First-principles data

We ran DFT (r2SCAN) on Zn3CdO2S2 in C2 (remark: without LO-TO splitting) and found that its highest optical phonon frequency at Γ is 474 cm^-1. We ran PET-OMat-S (machine-learned potential) on LaYO3 in P-3m1 (at 7.5 GPa) and found that its mean atomic volume is 14.3 Å^3/atom. When Li3LaAs2 in P-3m1 is calculated with SevenNet-l3i5 (machine-learned potential) (remark: without LO-TO splitting), the highest optical phonon frequency at Γ is 352 cm^-1. We ran DFT-PBEsol on zinc-blende HgSe in F-43m (-2% biaxial strain in the (110) plane) and found that its mean atomic volume is 28.3 Å^3/atom. In experiments on unstrained HgSe (F-43m), the volume is 28.15 Å³/atom (diffraction).